At the HSE06 level, Zn₅TiSb (P4/mmm, No. 123) shows a lowest zone-center optical phonon frequency (negative if imaginary) of 68.82 cm⁻¹.

At the HSE06 level, Mo₂TiSi₆ (C222, No. 21) (remark: doubtful: it includes the strain energy of another functional's geometry) shows a formation energy of -0.54 eV atom⁻¹.

At the mBEEF level, AgRuSr₂Si₂ (P-4m2, No. 115) shows a N(E) within ~0.2 eV of EF of 0.446 states/eV per atom.

At the r2SCAN level, B3 beryllium sulfide (-3% biaxial strain in the (001) plane) shows a lowest zone-center optical phonon frequency (negative if imaginary) of 582.5 cm⁻¹.

According to HSE06, L10 PtCo (P4/mmm, No. 123) (+2.4% uniaxial strain along [110]) has a magnetic moment per atom of 1.27 μ_B/atom. In the lab, unstrained PtCo (P4/mmm) shows a net moment of 1.2 μB/atom.

At the LDA level, PdAg₃ (I4/mmm, No. 139) shows a N(E) within ~0.2 eV of EF of 0.294 states/eV per atom and an average vF of 10.06 10⁵ m/s.

According to TM, Ba₂SbO₆ (Fm-3m, No. 225) (remark: doubtful: a missing or small moment may come from starting with too little spin, or none) has a N(E) within ~0.2 eV of EF of 1.450 states/eV per atom.

At the HISS level, Ni₄YSi (Cmmm, No. 65) shows a computed bandgap of 0.00 eV.

At the PBEsol level, Au₃Zr (I4/mmm, No. 139) shows a B0 of 170 GPa.

At the PBEsol level, Pd3B2 (R-3c) shows a basal-plane ρe-ph at 300 K of 17.31 uOhm cm, a ρc (phonon-limited, 300 K) of 17.02 uOhm cm, a total EPC strength λ of 0.302 and an electron MFP at 300 K of 12.46 nm.

At the HSE06 level, magnesium orthovanadate (Cmce, No. 64) (+0.5% biaxial strain in the (001) plane) shows a computed bandgap of 5.08 eV. In the lab, unstrained Mg3V2O8 (Cmce) shows an optical gap of 3.85 eV (fundamental absorption boundary, optical absorption).

At the r2SCAN level, KSrBiI6 (P312) (on the lattice of KCaBiI6) (remark: without LO-TO splitting) shows a highest Γ-point phonon frequency of 142 cm⁻¹.

According to LDA, Al₂RhTi (P4/mmm, No. 123) (on the lattice of TiAgAl2) has a computed bandgap of 0.00 eV.

According to PBEsol, ZnV₃ (P4/mmm, No. 123) (remark: without LO-TO splitting) has a highest Γ-point phonon frequency of 309 cm⁻¹.

According to PET-OMat-S (machine-learned potential), V₂SnSrO₈ (P-3m1, No. 164) has a lowest zone-center optical phonon frequency (negative if imaginary) of -53.13 cm⁻¹.

At the PBEsol level, NiPtNb₂ (I4/mmm, No. 139) shows an orientation-averaged ρλ product of 7.454 10⁻¹⁶ Ω m², a resistivity–mean free path product in the basal plane of 7.258 10⁻¹⁶ Ω m², a bulk resistivity × MFP, c direction of 7.877 10⁻¹⁶ Ω m² and a Poisson's ratio νH in the Hill approximation of 0.331.

According to SOGGA, ordered HgS₀.₇₅Te₀.₁₂₅Se₀.₁₂₅ (Pm, No. 6) has an energy relative to the composition-weighted average of Hg₄S₃Se and Hg₄S₃Te in their Pmn21 forms of 1.468 meV atom⁻¹.

At the PBEsol level, ordered SrGe₂Te₂.₅S₀.₅ (C2/m, No. 12) shows a formation energy of -0.60 eV atom⁻¹.

At the SevenNet-0 (machine-learned potential) level, K2PdO2 (Cmc21) shows a volume of 17.4 Å3/atom.

According to PET-MAD-S 1.6 (machine-learned potential), CsCl-type ruthenium aluminide (+0.5% biaxial strain in the (110) plane) has a volume of 13.3 Å3/atom. In the lab, unstrained RuAl (Pm-3m) shows a volume of 13.39 Å³/atom (diffraction).

At the HISS level, ZnRhY (Cmcm, No. 63) shows a computed bandgap of 0.00 eV.

According to PBEsol, AlGa₂As₃ (P6₃mc, No. 186) has a lowest zone-center optical phonon frequency (negative if imaginary) of 36.37 cm⁻¹, a mean κ_lat (T = 300 K) of 28.06 W/(m·K), a lattice contribution to the thermal conductivity normal to the c axis at 300 K of 31.70 W/(m·K), a c-axis lattice thermal conductivity at 300 K of 20.77 W/(m·K) and a mean phonon thermal conductivity κph at 300 K, excluding phonon-isotope scattering of 28.43 W/(m·K).

At the r²SCAN+D3(BJ)-ATM level, MgPd₂Ca₂ (Immm, No. 71) shows a N(E) within ~0.2 eV of EF of 0.398 states/eV per atom.

At the PET-OMat-S (machine-learned potential) level, NiO2F (C2221) (remark: without LO-TO splitting) shows a highest Γ-point phonon frequency of 1133 cm⁻¹.